Task: estimate the HSE06 result for Sr2ZnGe2OSe6 [P-421m].
Answer: theoretical Eg^dir 2.56 eV

Q: What does HSE06 give for In₃CdO₅F [I2₁2₁2₁, #24]?
A: The theoretical Eg^dir is 2.07 eV and the theoretical Eg (with SOC) is 2.07 eV.

Task: estimate the HSE06 result for ZnH₂ [I-42d, #122].
Answer: theoretical Eg^dir 5.69 eV

Q: What does HSE06 give for InAuHf [F-43m, #216]?
A: The theoretical Eg^dir is 1.18 eV and the theoretical Eg (with SOC) is 0.52 eV.

Q: What does r2SCAN give for SrCa2SiO5 [P-4c2]?
A: The theoretical Eg^dir is 4.52 eV.

Q: What does HSE06 give for LiZn2AlS4 [Pmn21]?
A: The theoretical Eg^dir is 4.13 eV, the ρ_calc is 3.06 g cm⁻³ and the decomposition energy (negative if stable) is 3 meV atom⁻¹.

Q: What does HSE06 give for ordered Ga₀.₂₅Al₀.₇₅N [I-42m, #121]?
A: The theoretical Eg^dir is 4.61 eV and the theoretical Eg (with SOC) is 4.59 eV.
Experimentally, Ga0.25Al0.75N (alloy, wurtzite, P63mc) has a band gap of 5.25 eV (film, 300 K, deep-UV photoluminescence). Experimentally, Ga0.25Al0.75N (alloy, P63mc) has a band gap of 5.2 eV (film, doped, 295 K, photoluminescence).

Q: What does HSE06 give for ordered CuIn₀.₅Ga₀.₅S₂ [I-4, #82]?
A: The theoretical Eg^dir is 1.71 eV and the theoretical Eg (with SOC) is 1.70 eV.

Q: What does HSE06 give for AlFe₄Ti₂Sb [P4/mmm, #123]?
A: The theoretical Eg^dir is 1.84 eV and the theoretical Eg (with SOC) is 1.80 eV.

Task: estimate the HSE06 result for Y2(SO4)3 [R-3c].
Answer: theoretical Eg^dir 7.78 eV

Q: What does HSE06 give for vacancy-ordered double perovskite Cs₂TeI₆?
A: The theoretical Eg^dir is 2.22 eV.

Task: estimate the r2SCAN+rVV10 result for Ti₂PbO₆ [P-31m, #162].
Answer: theoretical Eg^dir 1.91 eV

Task: estimate the HSE06 result for Y2AlO4I [Pbcm].
Answer: theoretical Eg^dir 5.00 eV

Task: estimate the HSE06 result for MoBi₂O₆ [Aea2, #41].
Answer: theoretical Eg^dir 3.51 eV, ρ_calc 7.85 g cm⁻³ and decomposition energy (negative if stable) -4 meV atom⁻¹
When MoBi2O6 (γ, Pca21) is measured, the density is 8.25 g/cm³ (X-ray density, X-ray diffraction).

Task: estimate the HSE06 result for InSeS [P2₁/c, #14].
Answer: theoretical Eg^dir 2.41 eV and theoretical Eg (with SOC) 2.08 eV

Task: estimate the HSE06 result for Mo₂K₆O₉ [Fm-3m, #225].
Answer: theoretical Eg^dir 3.10 eV and theoretical Eg (with SOC) 3.09 eV

Q: What does HSE06 give for ordered Mg₀.₂Cd₀.₈Se [I-4, #82]?
A: The theoretical Eg^dir is 1.94 eV and the theoretical Eg (with SOC) is 1.80 eV.

Q: What does HSE06 give for Zn₂CdO₃ [Cmc2₁, #36]?
A: The theoretical Eg^dir is 1.86 eV and the theoretical Eg (with SOC) is 1.85 eV.

Q: What does HSE06 give for AgMgBeAlTe4 [I-4]?
A: The theoretical Eg^dir is 2.71 eV.

Q: What does HSE06 give for BeSi₂C₃ [P6₃/mmc, #194]?
A: The theoretical Eg^dir is 2.89 eV.

Q: What does HSE06 give for Zn₂BaSb₂ [Pnma, #62]?
A: The theoretical Eg^dir is 0.22 eV and the theoretical Eg (with SOC) is 0.00 eV.

Q: What does HSE06 give for WO₃ [R3, #146]?
A: The theoretical Eg^dir is 4.58 eV.
As measured, WO3 (P21/c) has a smallest direct gap of 3.5 eV (direct optical gap, photoelectrochemical).

Q: What does HSE06 give for NbMg₂Li₃O₆ [Fddd, #70]?
A: The theoretical Eg^dir is 5.38 eV, the theoretical Eg (with SOC) is 5.37 eV, the ρ_calc is 3.87 g cm⁻³ and the decomposition energy (negative if stable) is -3 meV atom⁻¹.

Q: What does HSE06 give for CO₄SF₂ [P-42₁m, #113]?
A: The theoretical Eg^dir is 7.57 eV.